We ran DFT (r2SCAN) on angelellite (Fe₄As₂O₁₁) (remark: not the ground state) and found that its largest atomic spin magnetic moment is 4.168 Bohr magnetons. Experiment gives Fe4As2O11 (P-1) an ordered moment of 3.34 μB (for Fe, neutron powder diffraction). When the (110) surface of Y₂NiF₈ (space group C2/m) (5.5 Å thick layer) is calculated with DFT (LDA), the largest atomic spin magnetic moment is 1.675 Bohr magnetons. We ran DFT (r2SCAN) on the (001) surface of LiFeSn2O6 (space group C2/c) (11.0 Å film) (remark: not the ground state; doubtful: the result may have an error that comes from the set-up or the analysis) and found that its largest atomic spin magnetic moment is 3.986 Bohr magnetons. We ran DFT-PBEsol on a thin film exposing the (100) face of Cs₂MoOF₅ (≈10-Å-thick layer, film plane {110} in the underlying cubic frame) and found that its largest atomic spin magnetic moment is 0.504 Bohr magnetons. When the (110) surface of Pd₅Ni (space group P4/mmm) (3.8 Å thick layer) is calculated with DFT (LDA), the largest atomic spin magnetic moment is 0.916 Bohr magnetons. We ran LDA+U on gadolinium(III) telluride (space group Pnma) and found that its largest atomic spin magnetic moment is 6.905 Bohr magnetons. When PdFeCl₄ (space group I4̄) is calculated with DFT (r2SCAN), the largest atomic spin magnetic moment is 3.676 Bohr magnetons. We ran DFT (LDA) on the Hᵢ⁰ defect in UFe₄Al₈ (space group C2/m) (calculated in a cell of 26 atoms) (remark: doubtful: the result may have an error that comes from the set-up or the analysis) and found that its largest atomic spin magnetic moment is 1.234 Bohr magnetons. We ran DFT (LDA) on KH3Cu2P2O8F2 (space group C2/m) and found that its largest atomic spin magnetic moment is 0.007 Bohr magnetons. We ran hybrid DFT (HSE06) on BaCu3O4 (space group Cmmm) (remark: doubtful) and found that its largest atomic spin magnetic moment is 0.647 Bohr magnetons. When CrAlF₆ (space group R3̄) is calculated with r2SCAN+rVV10, the largest atomic spin magnetic moment is 2.550 Bohr magnetons. When the (100) surface of KSmPdO3 (space group C2/m) (6.3 Å film) is calculated with PBEsol+U+D3(BJ)-ATM, the largest atomic spin magnetic moment is 4.925 Bohr magnetons. When the Re_{Ti} defect in LiNbO3-type zinc metatitanate (space group R3c) (sublattice concentration 1/8) is calculated with HSEsol (remark: doubtful: differences from other cells or methods may come from unequal k-meshes, smearings or other settings), the largest atomic spin magnetic moment is 1.698 Bohr magnetons. When the (001) surface of sodium copper trifluoride (space group Pnma) (5.4 Å thick layer) is calculated with HSE12s, the largest atomic spin magnetic moment is 0.868 Bohr magnetons. When an atomically thin sheet of MnNi₂S₆ (space group C2/m) (1L) is calculated with rVV10, the largest atomic spin magnetic moment is 2.787 Bohr magnetons. We ran BLYP on the (010) surface of double perovskite Sr₂InReO₆ (11.5 Å thick layer) and found that its largest atomic spin magnetic moment is 1.338 Bohr magnetons.